[HSE] CSi7 [Cm]: V/N = 17 Å³/atom
[GGA-PBEsol] LuTi2Ga4 [I4/mmm], ε_[001] = +1.2%, uniaxial (remark: without LO-TO splitting): highest Γ-point phonon frequency = 299 cm-1
[PET-MAD-S 1.6 (machine-learned potential)] Cd2Hg2Se3Te [Pm]: G_VRH = 13.17 GPa, polycrystalline Young's modulus (Hill) = 35.94 GPa, Poisson's ratio ν_H in the Hill approximation = 0.365, speed of sound (longitudinal, polycrystalline) = 3.041 km/s, transverse elastic wave velocity in the polycrystal = 1.404 km/s, Debye temperature from elastic constants = 150.2 K
[GGA-PBEsol] TaWGeSi3 [P4mm], (100) biaxial strain, ε = +1.6%: V/N = 15 Å³/atom
[r²SCAN] Ac4N2Te3 [C2/m]: average electron effective mass = 0.50 m0
[r²SCAN+D3(BJ)] In2TeS4 [C2/m], biaxially strained by -2.25% in the (001) plane, cell otherwise fixed: calculated direct band gap = 1.560 eV
[r²SCAN] wurtzite-kesterite Ag2ZnSnS4: formation energy per atom = -0.5 eV/atom
[r²SCAN+D3(BJ)] Sn2O3 [C2/m], -1% biaxial strain in the (001) plane: cell parameter a = 14.43 Å, lattice constant b = 3.182 Å, unit-cell edge length c = 7.877 Å, crystal density = 6.115 g/cc, avg. NN distance r_NN = 2.068 Å, shortest O–X distance (X in the first shell) = 2.038 Å
[HSE] GaAlN2 [P4/mmm]: softest optical mode frequency at q = 0 (negative if unstable) = 234.6 cm-1
[r²SCAN+SOC] ScZrW4 [F-43m], biaxially strained by -2.25% in the (111) plane, cell otherwise fixed: N(E) within ~0.2 eV of E_F = 0.576 states/eV per atom, strain-induced change in total energy = 29.42 meV atom⁻¹, mean in-plane stress σ_∥ (positive = tensile) = -11.93 GPa
[HSE] Na3SeO4F [P-43m]: calculated E_g = 6.2 eV
[r²SCAN] PtPdNi2Si2 [P4mm], ε_[001] = +0.8%, uniaxial: c-axis resistivity–mean free path product = 34.33 10⁻¹⁶ Ω m², strain-induced change in total energy = 0.698 meV atom⁻¹, uniaxial tensile stress (negative in compression) = 2.109 GPa
[HISS] Ni4AuAl3 [P4/mmm]: N(E) within ~0.2 eV of E_F = 0.315 states/eV per atom
[HSE] Y2ScInN4 [Cmmm], ε_[010] = -2%, uniaxial: calculated E_g = 1.8 eV
[WC] inverse Heusler Fe2CoGa: net magnetic moment μ = 1.4 Bohr magnetons per atom; vs measured: Fe2CoGa (L2_1, Fm-3m): saturation moment per atom = 1.27 μB
[r²SCAN] AuCu3In2 [Amm2]: crystal density = 10.77 g/cc, avg. NN distance r_NN = 2.700 Å, cell parameter a = 4.363 Å, lattice constant b = 3.203 Å, unit-cell edge length c = 13.62 Å, average distance from the Cu site to its 12 nearest neighbors = 2.832 Å
[r²SCAN] EuAgSeF [P4/nmm], ε_[110] = +3%, uniaxial: V/N = 20 Å³/atom; vs measured: unstrained EuAgSeF (P4/nmm): volume = 19.89 Å³/atom (293 K, diffraction)
[r²SCAN] LiSr2CuSb2 [P-6m2]: directionally averaged lattice thermal conductivity κ_L at 300 K = 3.468 W/m-K, phonon thermal conductivity perpendicular to the c-axis at 300 K = 4.020 W/m-K, c-axis lattice thermal conductivity at 300 K = 2.363 W/m-K, κ_l,avg (300 K, no isotope scattering) = 3.540 W/m-K
[r²SCAN] ScPt5Al2 [I4/mmm]: C33 = 288.5 GPa, C44 = 106.8 GPa, Poisson's ratio ν_H in the Hill approximation = 0.312, speed of sound (longitudinal, polycrystalline) = 4.720 km/s, transverse elastic wave velocity in the polycrystal = 2.468 km/s, Debye temperature from elastic constants = 332.9 K
[PBEsol+SOC] ZnAg [P-3m1]: N(E) within ~0.2 eV of E_F = 0.281 states/eV per atom, mean Fermi speed = 10.02 10⁵ m/s
[r²SCAN] AlN [F-43m], -1.5% uniaxial strain along [111]: cell parameter a = 4.352 Å, crystal density = 3.304 g/cc, avg. NN distance r_NN = 1.875 Å, shortest Al–X distance (X in the first shell) = 1.875 Å, maximum first-shell bond length around aluminum = 1.888 Å, mean strain normal to the load axis = 0.227 %; vs measured: unstrained AlN (P63mc): density = 3.255 g/cm³ (ceramic, 98-99.8% purity); unstrained AlN (zincblende, F-43m): a = 4.38 Å
[HISS] Hf2CuIn [P4/mmm] (remark: without LO-TO splitting): highest Γ-point phonon frequency = 154 cm-1
[HSE] CdCoCu4O6 [Pmm2] (remark: not the ground state; doubtful): net magnetic moment μ = 0.1 Bohr magnetons per atom
[EAM (force field)] TiAg [Pmma] (remark: without LO-TO splitting): highest Γ-point phonon frequency = 244 cm-1